1. Ba$_{4}$Cr$_{3}$MoO$_{12}$ (I4/mmm): PBE+U net magnetic moment μ 0.1 μ_B/atom
2. CHfMoN (P3m1), -1.5% biaxial strain in the (0001) plane: DFT (PBE) average DOS within approximately ±0.2 eV of the Fermi level 0.324 states/eV per atom, mean Fermi velocity ⟨v$_{F}$⟩ 3.979 10⁵ m/s
3. Se$_{8}$TaW$_{3}$ (Pmm2): DFT-LDA (remark: doubtful) average DOS within approximately ±0.4 eV of the Fermi level 0.261 states/eV per atom
4. FeH$_{2}$Zr (Cmmm): DFT (PBEsol) volume per atom 9 Å³/atom
5. WMo (Cmmm), -4.5% biaxial strain in the (001) plane: DFT (PBE) volume per atom 15 Å³/atom
6. rock-salt BaS (Fm-3m): SevenNet-l3i5+D3(BJ) (machine-learned potential) volume per atom 33 Å³/atom [experiment: volume 32.58 Å³/atom (diffraction)]
7. MgPbGe2N4 (Cm): SevenNet-0 (machine-learned potential) enthalpy of formation -0.1 eV per atom
8. FeNi$_{2}$Pt (Pmmm): DFT (PBEsol) average DOS within approximately ±0.2 eV of the Fermi level 1.077 states/eV per atom, mean Fermi velocity ⟨v$_{F}$⟩ 2.613 10⁵ m/s, spin polarisation in the vicinity of the Fermi level -55.23 %, largest single-site spin moment (m$_{max}$) 2.819 μB, Drude plasma energy ħω_p averaged over directions 5.409 eV, bulk resistivity × MFP, directional mean 7.637 10⁻¹⁶ Ω m²
9. beta-LaSc3B4O12 (R32): DFT-LDA theoretical direct band gap 4.433 eV
10. CTi$_{2}$ (R$\bar{3}$m), -1% biaxial strain in the (10-10) plane: DFT (PBE) volume per atom 13 Å³/atom
11. Cs$_{2}$I$_{6}$Pd (I4/mmm), +1% biaxial strain in the (001) plane: GW (G0W0@PBE) theoretical bandgap 0.8 eV
12. Ni$_{3}$Si$_{8}$V (Cmmm): DFT (PBEsol) (remark: doubtful: it includes the strain energy of another functional's geometry) enthalpy of formation -0.3 eV per atom
13. O$_{4}$PbSe (C2/c): SevenNet-l3i5 (machine-learned potential) bulk modulus 26 GPa
14. C$_{2}$SiZr (P3m1): PET-OMat-S+D3(BJ) (machine-learned potential) enthalpy of formation 0.0 eV per atom
15. Rh$_{2}$TiW (P4/mmm), +1.6% biaxial strain in the (001) plane: DFT (PBE) average DOS within approximately ±0.2 eV of the Fermi level 0.916 states/eV per atom, mean Fermi velocity ⟨v$_{F}$⟩ 3.564 10⁵ m/s, total energy per atom referenced to zero strain 8.857 meV/atom, average of the two in-plane principal stresses (tension taken as positive) 5.738 GPa
16. SiSn (Cm), +1.5% biaxial strain in the (001) plane: DFT-LDA (remark: doubtful: the average over energy may be far from the value at the Fermi level itself, and can even change the other way) average DOS within approximately ±0.2 eV of the Fermi level 0.060 states/eV per atom
17. Nb$_{3}$Se$_{4}$Te$_{4}$V (P3m1), +2% biaxial strain in the (10-10) plane: PBE+D3(BJ) net magnetic moment μ 0.1 μ_B/atom
18. cubic O$_{3}$SrTi, +2% uniaxial strain along [001], other dimensions held: DFT (PBE) conduction-band effective mass 0.60 m₀ [experiment: O3SrTi (Pm-3m): electron mass 1.5 mₑ (a cyclotron mass, at a low temperature, by quantum oscillations, on electron-doped single crystals)]
19. MnP-type TeZr (Pnma), -0.5% uniaxial strain along [100]: DFT (PBE) longest center-to-vertex distance in the Zr coordination polyhedron 3.255 Å, average lateral strain 0.212 %
20. LaMnPS (P4/nmm), at 8 GPa: PW91 average DOS within approximately ±0.2 eV of the Fermi level 0.440 states/eV per atom, spin polarisation in the vicinity of the Fermi level -2.36 %, largest single-site spin moment (m$_{max}$) 1.689 μB
21. S$_{6}$TaTe$_{2}$W$_{3}$ (P3m1), +0.75% uniaxial strain along [1-100]: DFT (r2SCAN) theoretical bandgap 0.0 eV
22. GeSSeSn (Pm): DFT-LDA theoretical bandgap 0.5 eV
23. MoSSe$_{3}$W (P3m1), -2% biaxial strain in the (0001) plane: PBE+D3(BJ) total energy per atom referenced to zero strain 12.41 meV/atom, average of the two in-plane principal stresses (tension taken as positive) -5.244 GPa
24. zinc-blende AlP, -0.8% biaxial strain in the (111) plane: GLLB-SC conduction-band effective mass 0.34 m₀